Calculated properties

crystal & symmetry & case & method & remark & result & observed \\
\hline
Ca2Pd3O5 & P42/nmc & - & r2SCAN & - & ΔE for the lowest-energy site swap of two unlike atoms 1.49 eV & - \\
Re2FeNi12Ir8B6 & Fm-3m & - & r2SCAN & - & total magnetic moment per atom 0.33 μ_B/atom & - \\
SrIBr(0001) slab & P$\bar{3}$m1, no. 164 & - & r²SCAN+rVV10 & - & ionisation energy 6.94 eV & - \\
L12 NbZn3 & Pm-3m & - & PBEsol & - & computed band gap 0.00 eV & - \\
InAsS$_3$ & Cmc2$_1$, no. 36 & - & vdW-DF-cx & - & total magnetic moment per atom 0.00 μ_B/atom & - \\
TiTaMoC3 & Cmcm & - & r2SCAN & - & volumetric mass density 9.57 g/cm3; decomposition energy ΔE$_d$ (compound minus competing phases) 21 meV atom⁻¹; cohesive energy of the solid 7.50 eV per atom; total DOS at the Fermi energy 0.10 per eV per atom & - \\
In4SbAs3 & P-43m & - & r²SCAN+rVV10 & - & formation enthalpy -0.30 eV per atom & - \\
La15MoO16Se4S8 & Pmm2 & - & r2SCAN & - & bulk modulus 79 GPa & - \\
CuIn3Se5 & Pm & - & r²SCAN+rVV10 & - & atomic volume 26.1 Å^3/atom & - \\
K17Mg9CdOF35 & I4mm & - & HSE06 & - & computed band gap in the presence of spin-orbit coupling 4.43 eV & - \\
Ba1 F7 Ta1 & Pa-3, cubic & - & HSE06 & - & computed minimum direct band gap 8.11 eV & - \\
zirconium niobium nitride Zr$_{13}$Nb$_3$N$_{16}$ & Pm$\bar{3}$m, no. 221 & - & PBEsol & - & atomic volume 11.5 Å^3/atom & - \\
YBi$_2$O$_4$Cl & P4/mmm, no. 123 & - & r²SCAN+rVV10 & - & volumetric mass density 7.66 g/cm3; cohesive energy of the solid 5.07 eV per atom & - \\
AlSi3C3N & P3m1 & - & r2SCAN & - & modulus of elasticity in shear 179 GPa; Young's modulus E 423 GPa & - \\
indium tantalum sulfide InTaS$_2$ & P$\bar{6}$m2, no. 187 & (0001) slab & r²SCAN+rVV10 & perhaps lowered by a distortion & γ$_{surf}$ 0.48 J m⁻² & - \\
Cu$_8$Cd$_{15}$BeIn$_8$S$_{32}$ & P$\bar{4}$, no. 81 & - & r²SCANh & - & volumetric mass density 4.73 g/cm3; decomposition energy ΔE$_d$ (compound minus competing phases) 15 meV atom⁻¹ & - \\
lanthanum selenide LaSe$_2$ & P2$_1$/c, no. 14 & (1 0 0) slab & r²SCAN+rVV10 & - & γ$_{surf}$ 0.65 J m⁻² & - \\
zinc tin fluoride ZnSnF$_4$ & C2/c, no. 15 & - & PBEsol & - & total magnetic moment per atom 0.00 μ_B/atom & - \\
potassium tin antimonide KSn$_2$Sb$_2$ & C2/m, no. 12 & - & r²SCAN+rVV10 & - & total magnetic moment per atom 0.00 μ_B/atom & - \\
Mg$_2$SnGeAs$_4$(2 1 1) slab & I$\bar{4}$2m, no. 121 & - & r²SCAN+rVV10 & - & γ$_{surf}$ 0.76 J m⁻² & - \\
α-LiFeO2-type LiInO$_2$ & - & - & an optimally tuned hybrid with spin-orbit coupling & - & computed band gap 4.09 eV & optical gap = 4.0 eV (from a Tauc plot, at an unstated temperature, by diffuse reflectance, on a powder) \\
Si$_2$Te & Cmcm, no. 63 & - & r²SCAN+D4 & - & modulus of elasticity in shear 21 GPa; Young's modulus E 52 GPa & - \\
alpha-ZnAl$_2$S$_4$ & - & - & r2SCAN & - & formation enthalpy -1.20 eV per atom & - \\
Se$_5$S & C2, no. 5 & - & the study of doping limits (r²SCAN+rVV10, against HSE06's band edges) & - & p-type dopability limit above the valence band edge -0.53 eV & - \\
TlNi$_2$GeO$_3$(AsO$_4$) & R$\bar{3}$, no. 148 & - & r²SCAN+U+rVV10 & - & bulk modulus 86 GPa & - \\
Tl4Sr8Nb11ReO40 & P4 & - & r2SCAN & - & total magnetic moment per atom 0.01 μ_B/atom & - \\
zirconium tin carbide Zr$_9$Sn$_3$C$_8$ & R$\bar{3}$m, no. 166 & (0001) slab & r2SCAN & on (0001), next to Sn & dissociation barrier of adsorbed O$_2$ (r2SCAN) 0.24 eV; O$_2$ dissociated-state energy with the fragments next to each other (r2SCAN meta-GGA) -3.79 eV & - \\
vanadium molybdenum oxide VMoO$_5$ & Pnma, no. 62 & - & HSE06 & - & computed band gap 2.08 eV & VMoO5 (P4/n): optical gap = 0.9 eV (direct allowed extrapolation, lower of two edges, photoacoustic spectroscopy) \\
CsTiW$_3$Si$_8$N$_{16}$ & P$\bar{6}$m2, no. 187 & - & r2SCAN & - & volumetric mass density 5.25 g/cm3; decomposition energy ΔE$_d$ (compound minus competing phases) -1 meV atom⁻¹; cohesive energy of the solid 6.10 eV per atom; total DOS at the Fermi energy 0.14 per eV per atom & - \\
Li6MgTe4 & P42/nmc & - & r²SCAN, over all directions & - & effective mass of electrons 0.38 mₑ & - \\
magnesium mercury aluminum selenide Mg$_3$HgAl$_4$Se$_{10}$ & C2, no. 5 & - & r2SCAN & - & formation enthalpy -1.09 eV per atom & - \\
NbMoNi$_6$ intermetallic & P$\bar{6}$m2, no. 187 & - & r2SCAN & - & atomic volume 11.8 Å^3/atom & - \\